* hexagonal WSi2, +1% uniaxial strain along [1-100], other dimensions held: r²SCAN (remark: doubtful: the gap is so narrow that the bands may be crossed or inverted) calculated min. direct gap 0.770 eV
* β-BeO, +0.5% uniaxial strain along [001]: r2SCAN-L V/N 7.2 Å³ per atom [observed: unstrained BeO (P42/mnm): volume = 6.97 Å³/atom (diffraction)]